CaZnOS (P63mc): theory against experiment

Band gap. Calculations give 3.17 eV with MS2, 4.63 eV with TASK, on the r2SCAN structure, 2.60 eV with DFT-LDA, 4.65 eV with HISS, on the r2SCAN structure, 3.37 eV with r2SCAN with spin-orbit coupling, on the r2SCAN structure, 4.04 eV with HSE06 hybrid DFT, 4.66 eV with PBE0, 2.75 eV with DFT (PBEsol), 2.78 eV with optB86b-vdW, 4.04 eV with HSE06, on the r2SCAN structure, 4.94 eV with DD-RSH-CAM with spin-orbit coupling, 3.39 eV with MS0, 2.69 eV with DFT (PBE) and 2.83 eV with revTPSS. In the lab it is 4.27 eV (powder, diffuse reflectance).

Lattice constant c. Calculations give 11.27 Å with r2SCAN+rVV10, 11.48 Å with DFT (PBE), 11.63 Å with revPBE, 11.33 Å with r2SCAN meta-GGA, 11.41 Å with PBE0, 11.28 Å with vdW-DF-cx, 11.33 Å with vdW-DF3-opt2, 11.43 Å with HSE06 hybrid DFT, 11.07 Å with DFT-LDA, 11.3 Å with revPBE+D3, 11.32 Å with MS2, 11.26 Å with HSEsol, 11.25 Å with DFT (PBEsol) and 11.34 Å with revTPSS. Measurements give 11.401 Å (hexagonal) and 11.404 Å.

Density. Calculations give 3.65 g/cm³ with HSE06 hybrid DFT, 3.68 g/cm³ with r2SCANh, 3.69 g/cm³ with r2SCAN meta-GGA, 3.6 g/cm³ with DFT (PBE), 3.74 g/cm³ with r2SCAN+rVV10 and 3.752 g/cm³ with DFT (PBEsol). Measurements give 3.66 g/cm³ (hexagonal, calculated from lattice parameters).